DFT results

- Mo2WNbS5Se3, ultrathin sheet: PBE density of states within about 0.2 eV of the Fermi level 0.348 states/eV per atom
- orthorhombic WTa2 [Fmmm, No. 69], -0.75% [100] uniaxial strain: r2SCAN+rVV10 density of states within about 0.2 eV of the Fermi level 0.864 states/eV per atom, mean Fermi velocity 5.873 10⁵ m/s
- cubic ZnAg [Pm-3m, No. 221], in the MnZn lattice: r²SCAN density of states within about 0.2 eV of the Fermi level 0.223 states/eV per atom, mean Fermi velocity 14.95 10⁵ m/s
- trigonal SnGe5Si2 [P3m1, No. 156], -1.5% [0001] uniaxial strain: r2SCAN+D3(BJ) density of states within about 0.2 eV of the Fermi level 0.054 states/eV per atom, energy relative to the unstrained cell 2.726 meV/atom, uniaxial stress, positive in tension -2.519 GPa
- NaLiTe2 [P63/mmc], +0.75% biaxial strain in the (0001) plane: PBEsol (remark: doubtful) density of states within about 0.2 eV of the Fermi level 0.055 states/eV per atom
- orthorhombic Pb2Zn3Ag3 [Pmm2, No. 25], in the Ag3Zn3Sn2 lattice: PBEsol density of states within about 0.2 eV of the Fermi level 0.304 states/eV per atom
- 2H-NbS2, at 4 GPa: PBE+D3(BJ) density of states within about 0.2 eV of the Fermi level 0.842 states/eV per atom
- L12 PtFe3 [Pm-3m, No. 221], at 9 GPa: PBE density of states within about 0.2 eV of the Fermi level 1.087 states/eV per atom, spin polarisation near the Fermi level -47.17 %, largest spin moment on one atom 2.632 μB [measured: PtFe3 (Pm-3m) at ambient pressure: ordered moment 2.7 μB (for Fe)]
- monoclinic V2Hf2Si3Ge [Pm, No. 6], (001) in-plane biaxial strain of +0.8%: SCAN density of states within about 0.2 eV of the Fermi level 0.510 states/eV per atom
- cubic Sn3CdO4 [Pm-3m, No. 221]: revPBE density of states within about 0.2 eV of the Fermi level 0.093 states/eV per atom
- GaAlNP [Pmm2]: PBE (remark: doubtful) density of states within about 0.2 eV of the Fermi level 0.039 states/eV per atom
- cubic InAg2La [Fm-3m, No. 225], (110) in-plane biaxial strain of +1.5%: r²SCAN density of states within about 0.2 eV of the Fermi level 0.379 states/eV per atom, mean Fermi velocity 6.359 10⁵ m/s, energy relative to the unstrained cell 2.845 meV/atom, mean in-plane stress, positive in tension 1.266 GPa
- SnSi3C2Ge2 [Pmm2], +1% biaxial strain in the (001) plane: PBEsol density of states within about 0.2 eV of the Fermi level 0.217 states/eV per atom, energy relative to the unstrained cell 1.872 meV/atom, mean in-plane stress, positive in tension 1.806 GPa
- trigonal Al2Ga [P-3m1, No. 164]: LDA density of states within about 0.2 eV of the Fermi level 0.376 states/eV per atom, mean Fermi velocity 13.60 10⁵ m/s
- monoclinic Pb2SiGe3 [Cm, No. 8]: LDA density of states within about 0.2 eV of the Fermi level 0.062 states/eV per atom
- orthorhombic HfSi [Cmmm, No. 65], in the TiSi lattice: PBE density of states within about 0.2 eV of the Fermi level 0.321 states/eV per atom, mean Fermi velocity 6.756 10⁵ m/s
- TiMoN2 [P-6m2], at 9 GPa: PBEsol density of states within about 0.2 eV of the Fermi level 0.340 states/eV per atom, mean Fermi velocity 2.088 10⁵ m/s
- tetrataenite (NiFe): PBE+rVV10L density of states within about 0.2 eV of the Fermi level 0.633 states/eV per atom, mean Fermi velocity 4.659 10⁵ m/s, spin polarisation near the Fermi level -42.22 %, largest spin moment on one atom 2.612 μB [measured: Fe0.5Ni0.5 (alloy, Fm-3m): ordered moment 2.54 μB (single crystal, for Fe, 300 K, disordered, neutron scattering)]
- A15 AuTi3: WC density of states within about 0.2 eV of the Fermi level 0.971 states/eV per atom
- IrPtSi2 [Pmn21], on the lattice of IrNiSi2: PBE density of states within about 0.2 eV of the Fermi level 0.123 states/eV per atom
- Nb2CuAl [Pmmm], +2% biaxial strain in the (001) plane, other dimensions held: PBEsol density of states within about 0.2 eV of the Fermi level 0.685 states/eV per atom, mean Fermi velocity 3.700 10⁵ m/s, energy relative to the unstrained cell 13.11 meV/atom, mean in-plane stress, positive in tension 6.730 GPa
- monoclinic Al5In3 [P2/m, No. 10]: PBEsol (remark: doubtful: the cells may differ in a second way, such as a distortion that only some of them made, so their differences needn't come from the stated change) density of states within about 0.2 eV of the Fermi level 0.393 states/eV per atom
- hexagonal Ga2Cu3Ag3 [P-6m2, No. 187]: PBE density of states within about 0.2 eV of the Fermi level 0.314 states/eV per atom
- hexagonal WTiTe4 [P-6m2, No. 187]: rev-vdW-DF2 (remark: doubtful: the k-mesh, or the interpolation on it, may be too coarse) density of states within about 0.2 eV of the Fermi level 0.326 states/eV per atom
- tetragonal HfTi2SnO6 [P4/mmm, No. 123], at 6 GPa: optB88-vdW+U density of states within about 0.2 eV of the Fermi level 0.159 states/eV per atom
- trigonal Mg5Li3 [P3m1, No. 156], in the Li3Ag5 lattice: rSCAN density of states within about 0.2 eV of the Fermi level 0.342 states/eV per atom
- tetragonal InAu2Sb [P4/mmm, No. 123]: PBE (remark: doubtful) density of states within about 0.2 eV of the Fermi level 0.362 states/eV per atom
- orthorhombic CuLuCsO3 [Imm2, No. 44]: PBE density of states within about 0.2 eV of the Fermi level 0.338 states/eV per atom
- cubic NiSi2 [Fm-3m, No. 225]: LDA density of states within about 0.2 eV of the Fermi level 0.290 states/eV per atom, mean Fermi velocity 6.595 10⁵ m/s
- cubic InCa [Pm-3m, No. 221]: LDA (remark: doubtful) density of states within about 0.2 eV of the Fermi level 0.480 states/eV per atom
- rhombohedral Ni3Co3FeMn [R-3m, No. 166], under biaxial strain of +1.5% in the (0001) plane, other dimensions fixed: PBEsol density of states within about 0.2 eV of the Fermi level 1.182 states/eV per atom, spin polarisation near the Fermi level -19.38 %, largest spin moment on one atom 2.761 μB, mean in-plane stress, positive in tension 7.119 GPa
- B2 AlCo [Pm-3m, No. 221]: PW91 density of states within about 0.2 eV of the Fermi level 0.430 states/eV per atom, mean Fermi velocity 2.850 10⁵ m/s